Simulation summary

intermetallic Co<sub>2</sub>FeAl [#123] by MACE-MPA-0 (machine-learned potential) → shear modulus (Hill average) 108.0 GPa, Young's modulus (Hill average) 271.1 GPa, elastic constant C11 294.4 GPa, elastic constant C12 136.3 GPa, elastic constant C13 135.4 GPa, elastic constant C33 260.0 GPa
3C-SiC [F-43m] by DFT (LDA) → shear modulus (Hill average) 192.3 GPa, Young's modulus (Hill average) 451.7 GPa, elastic constant C11 403.8 GPa, elastic constant C12 144.9 GPa, elastic constant C44 250.8 GPa, Poisson's ratio (Hill average) 0.174; vs experiment: shear modulus 186 GPa (β), Young's modulus 480 GPa (β, zincblende), C11 390 GPa (cubic), C12 142 GPa (β, single crystal, 298 K), C44 256 GPa (cubic), Poisson's ratio 0.17 (β)
FeCoNi [P2/m] by MACE-MPA-0 (machine-learned potential) → shear modulus (Hill average) 55.49 GPa, Young's modulus (Hill average) 150.4 GPa; vs experiment: FeCoNi (alloy, Fm-3m): shear modulus 65 GPa (isotropic average from single-crystal sound velocities), Young's modulus 174 GPa (isotropic average from single-crystal sound velocities)
Co2Ni2SiGe [Pm] by MACE-MPA-0 (machine-learned potential) → shear modulus (Hill average) 75.20 GPa, Young's modulus (Hill average) 199.6 GPa, Poisson's ratio (Hill average) 0.327
Ga2PSb [I-42d] by DFT-PBEsol → shear modulus (Hill average) 40.79 GPa, Young's modulus (Hill average) 101.5 GPa, elastic constant C11 105.1 GPa, elastic constant C12 46.13 GPa, elastic constant C13 47.46 GPa, elastic constant C33 102.6 GPa
Y<sub>2</sub>Re<sub>4</sub>Si<sub>2</sub>BC [#12] by MACE-MPA-0 (machine-learned potential) → shear modulus (Hill average) 63.29 GPa, Young's modulus (Hill average) 169.6 GPa, highest zone-centre vibration of the computed cell 858.6 cm⁻¹, Poisson's ratio (Hill average) 0.340, longitudinal speed of sound in a polycrystal 5.012 km/s, transverse speed of sound in a polycrystal 2.467 km/s
L12 Pd<sub>3</sub>Pt [#221] by DFT-PBE → shear modulus (Hill average) 51.58 GPa, Young's modulus (Hill average) 141.8 GPa, energy of mixing from Pt and Pd in the Fm-3m structure -22.94 meV/atom, Poisson's ratio (Hill average) 0.375, longitudinal speed of sound in a polycrystal 4.303 km/s, transverse speed of sound in a polycrystal 1.924 km/s
W<sub>2</sub>MoSi<sub>6</sub> (tungsten molybdenum silicide) [#12] by SevenNet-0 (machine-learned potential) → shear modulus (Hill average) 61.65 GPa, Young's modulus (Hill average) 168.8 GPa, Poisson's ratio (Hill average) 0.369, longitudinal speed of sound in a polycrystal 5.902 km/s, transverse speed of sound in a polycrystal 2.689 km/s, elastic Debye temperature 377.3 K
ordered Ba<sub>0.5</sub>Sr<sub>0.5</sub>ZrO<sub>3</sub> [#225] by rigid-ion Morse (force field) → shear modulus (Hill average) 102.8 GPa, Young's modulus (Hill average) 259.2 GPa, elastic constant C11 387.6 GPa, elastic constant C12 77.61 GPa, elastic constant C44 77.60 GPa, highest zone-centre vibration of the computed cell 954.4 cm⁻¹
ordered GaTe<sub>0.125</sub>S<sub>0.125</sub>Se<sub>0.75</sub> [#8] by PET-OMat-S+D3(BJ) (machine-learned potential) → shear modulus (Hill average) 18.28 GPa, Young's modulus (Hill average) 45.55 GPa, highest zone-centre vibration of the computed cell 306.9 cm⁻¹, energy of mixing from Ga4TeSe3 and Ga4SSe3 in the Cm structure 3.381 meV/atom, Poisson's ratio (Hill average) 0.246
Hf<sub>3</sub>Se<sub>5</sub>S [#157] by PBE+D3(BJ) → shear modulus (Hill average) 26.75 GPa, Young's modulus (Hill average) 64.40 GPa, highest zone-centre vibration of the computed cell 289.6 cm⁻¹, energy of mixing from HfSe2 and HfS2 in the P-3m1 structure 1.193 meV/atom, Poisson's ratio (Hill average) 0.204
Co<sub>2</sub>NiRuSi<sub>8</sub> (cobalt nickel ruthenium silicide) [#25] by GFN1-xTB (tight binding) → shear modulus (Hill average) 30.55 GPa, Young's modulus (Hill average) 85.43 GPa, highest zone-centre vibration of the computed cell 402.2 cm⁻¹
ordered Ga<sub>0.5</sub>Al<sub>0.5</sub>Sb<sub>0.25</sub>As<sub>0.75</sub> [#8] by SevenNet-0+D3(BJ) (machine-learned potential) → shear modulus (Hill average) 23.67 GPa, Young's modulus (Hill average) 62.94 GPa, highest zone-centre vibration of the computed cell 317.0 cm⁻¹, energy of mixing from GaAlSb2 and GaAlAs2 in the Cm structure 2.326 meV/atom
ordered Si<sub>0.625</sub>Ge<sub>0.375</sub> [#215] by GFN1-xTB (tight binding) → shear modulus (Hill average) 41.16 GPa, Young's modulus (Hill average) 105.2 GPa, elastic constant C11 119.3 GPa, elastic constant C12 58.94 GPa, elastic constant C44 50.68 GPa, Poisson's ratio (Hill average) 0.278
ordered GaTe<sub>0.5</sub>Se<sub>0.5</sub> [#187] by PET-OMat-S+D3(BJ) (machine-learned potential) → shear modulus (Hill average) 16.82 GPa, Young's modulus (Hill average) 42.25 GPa, elastic constant C11 77.52 GPa, elastic constant C12 22.41 GPa, elastic constant C13 10.98 GPa, elastic constant C33 36.67 GPa
intermetallic Ta<sub>2</sub>WMo<sub>2</sub> [#107] by PET-OMAD-S (machine-learned potential) → shear modulus (Hill average) 81.57 GPa, Young's modulus (Hill average) 219.1 GPa, elastic constant C11 369.0 GPa, elastic constant C12 168.1 GPa, elastic constant C13 162.3 GPa, elastic constant C33 368.9 GPa